Simulation summary

When ZnPtO3 (Cmcm) (at 4 GPa) is calculated with PBE, the theoretical smallest direct gap is 1.448 eV.
We ran PW91+SOC on an atomically thin sheet of InS (indium monosulfide) and found that its theoretical smallest direct gap is 2.409 eV.
We ran GW (G₀W₀@PBE) on GeSi7 (P-43m) (-2% uniaxial strain along [111]) and found that its theoretical smallest direct gap is 0.665 eV.
We ran HSE06 on ScTaCl<sub>8</sub> (P2) ((001) plane strained biaxially by +2%, remaining dimensions unchanged) and found that its theoretical smallest direct gap is 3.242 eV.
When PbWO<sub>5</sub> (Pm) is calculated with HSE06@PBE, the theoretical smallest direct gap is 2.296 eV.
We ran PBE on ordered Cd<sub>0.5</sub>Zn<sub>0.5</sub>C<sub>2</sub>N<sub>2</sub>S<sub>2</sub> (I-4) (biaxial ε<sub>∥</sub> = +2.4%, (001) plane) and found that its theoretical smallest direct gap is 3.831 eV.
We ran HSE06 on w-boron nitride and found that its theoretical smallest direct gap is 9.971 eV. In the lab, BN (hexagonal (layered), P63/mmc) shows a smallest direct gap of 6.42 eV (film, 300 K, photocurrent excitation spectroscopy).
When rock-salt potassium chloride (Fm-3m) is calculated with GW (G₀W₀@PBE), the theoretical smallest direct gap is 8.283 eV. Experiment gives it a band gap of 8.7 eV.